Simulation summary

With DFT (LDA), we obtain for ordered InSb0.8As0.2 in R3m, #160 a theoretical bandgap energy of 0.0 eV. With DFT-PBEsol, we obtain for Sr2PbTiO6 in I4/m, #87 a theoretical bandgap energy of 1.8 eV. With DFT-PBEsol, we obtain for ordered Zr0.5Ti0.5Si in Pmmm, #47 (at 12 GPa) a theoretical bandgap energy of 0.0 eV. With DFT-r2SCAN, we obtain for W2TeO9 in P4/mmm, #123 (-1% biaxial strain in the (001) plane) a theoretical bandgap energy of 0.9 eV. Calculations on Al2PAs in P3m1 (on the lattice of Ga2PAs) with revTPSS yield a theoretical bandgap energy of 1.8 eV. With PBE0@PBE, we obtain for In2GaAlN4 in P3m1, #156 a theoretical bandgap energy of 2.0 eV. With PBE0@PBE, we obtain for In2AlBN4 in Pm, #6 a theoretical bandgap energy of 2.4 eV. Experimentally, unstrained HgSe (F-43m) has a band gap of 0.0 eV (zero-gap material). Calculations on cinnabar-type HgSe in P3_221, #154 (-0.5% biaxial strain in the (0001) plane) with PBE0@PBE yield a theoretical bandgap energy of 1.6 eV. Calculations on ordered SrIn0.8Al0.2 in P4/mmm, #123 with DFT-PBE yield a theoretical bandgap energy of 0.0 eV. In the lab, GeO2 (rutile, P42/mnm) shows a band gap of 4.68 eV (10 K, optical absorption). Calculations on beta-quartz GeO2 with HSE06@PBE yield a theoretical bandgap energy of 4.9 eV. With DFT-r2SCAN, we obtain for CaSrTi2O6 in Pmm2, #25 (-0.5% biaxial strain in the (001) plane) a theoretical bandgap energy of 2.4 eV. With HSEsol, we obtain for an ultrathin sheet of CoCl2 a theoretical bandgap energy of 3.7 eV. With DFT-HSE06, we obtain for Hf2ZrTiO8 in C222, #21 (+1.5% biaxial strain in the (001) plane) a theoretical bandgap energy of 4.7 eV. With mBJ, we obtain for Na6S5O in P31m, #157 (+1.2% biaxial strain in the (0001) plane) a theoretical bandgap energy of 2.1 eV. With DFT (LDA), we obtain for ZnSnO2 in Imma, #74 a theoretical bandgap energy of 1.3 eV. With DFT-HSE06, we obtain for AlScO3 in P3m1, #156 a theoretical bandgap energy of 5.3 eV. Measurements on W0.5Mo0.5Se2 (monolayer, P63/mmc) find an optical gap of 1.57 eV (monolayer, 300 K, photoluminescence). Calculations on ordered W0.5Mo0.5Se2 in P-6m2, #187 (+2% biaxial strain in the (0001) plane, other dimensions held) with HSE06@PBE yield a theoretical bandgap energy of 1.2 eV. With DFT-PBEsol, we obtain for Pb2CdWO6 in Imm2, #44 a theoretical bandgap energy of 2.7 eV. In the lab, TiO2 (P42/mnm) shows a band gap of 3.0 eV (rutile, direct). With DFT-HSE06, we obtain for rutile TiO2 in P42/mnm a theoretical bandgap energy of 3.3 eV. Calculations on Sr2AlNbO6 in P4/mmm, #123 (+1.6% biaxial strain in the (001) plane) with optB88-vdW yield a theoretical bandgap energy of 0.4 eV. Calculations on ordered Ge0.25Si0.75 in R3m, #160 (at 2 GPa) with B3PW91 yield a theoretical bandgap energy of 1.6 eV. With GLLB-SC, we obtain for MgZnTi2O6 in R3, #146 a theoretical bandgap energy of 5.4 eV. With DFT-PBEsol, we obtain for ordered Si0.75Ge0.25O2 in R-3, #148 (-1.5% biaxial strain in the (0001) plane) a theoretical bandgap energy of 3.4 eV. With DFT (LDA), we obtain for MgP2H8 in P-3m1, #164 (remark: doubtful: it relaxed to a cell whose proportions differ from the given one's by over 8%) a theoretical bandgap energy of 0.0 eV. Experiment gives SnSe2 (trigonal, P-3m1) a band gap of 0.97 eV (indirect). With HSE06@PBE, we obtain for SnSe2 in I-42d, #122 a theoretical bandgap energy of 2.1 eV. With revPBE, we obtain for Nb3AlN4 in Pm-3m, #221 a theoretical bandgap energy of 0.0 eV. Calculations on Cu3V2Sb4 in P6_3/mmc, #194 with RPBE yield a theoretical bandgap energy of 0.0 eV. Calculations on KLaTi2O6 in Amm2, #38 (on the lattice of KLaZr2O6) with DFT-PBEsol yield a theoretical bandgap energy of 2.4 eV. With WC, we obtain for LaZn2GaAs in P4/nmm, #129 a theoretical bandgap energy of 0.0 eV. With HSE06@PBE, we obtain for an ultrathin sheet of GeBi2Te4 (+1.6% uniaxial strain in its plane, at right angles to a shortest lattice vector) a theoretical bandgap energy of 1.3 eV. With PBE+D3(BJ), we obtain for ZrI4 in C2/c, #15 (-0.75% biaxial strain in the (001) plane) a theoretical bandgap energy of 1.6 eV. Calculations on ordered SnS1.5Se0.5 in P3m1, #156 (at 1 GPa) with PBE+D3(BJ) yield a theoretical bandgap energy of 0.6 eV.